Compound  Space group  System  observed  Theory  Volume [Å³/atom]
CaFeO4  I4_1/a  -  -  HSE06 hybrid DFT  12
ordered W0.5Mo0.5Te2  Cmm2  -  -  DFT-LDA  25
Hf4Pd  I4/mmm  -  -  r2SCAN meta-GGA  21
ordered Cd0.5Hg0.5Se0.25Te0.75  Pmm2  -  -  rev-vdW-DF2  35
KBiF4  P4/mmm  -  -  SevenNet-l3i5 (machine-learned potential)  17
Ta2Nb5  I4/mmm  -  -  rMS-RPBEl  18
ordered Cd0.2Hg0.6Zn0.2Se  R3m  -  -  Stillinger-Weber (force field)  27
LaBiAl2O6  I4mm  -  -  OFR2  11
Bi2Se3  R-3c  -  Bi2Se3 (R-3m): volume 28.38 Å³/atom (diffraction)  PBEsol+D3  30
CdO  I4/m  -  CdO (Fm-3m): volume 12.95 Å³/atom (diffraction)  CAM-B3LYP  19
Pd2AgZn  P4/mmm  -  -  DFT (PBEsol)  15
ordered Mg0.2Cd0.8S  I-4m2  -  -  DFT (PBEsol)  24
MnCuGa  P63/mmc  +1.6% biaxial strain in the (11-20) plane  -  DFT (PBEsol)  13
CaZrN2  R-3m  -  -  r2SCAN meta-GGA  13
In2Ga5As7  I-4m2  -  -  r2SCAN meta-GGA  24
WZ InP  -  -  InP (F-43m): volume 25.27 Å³/atom (diffraction)  DFT (PBEsol)  25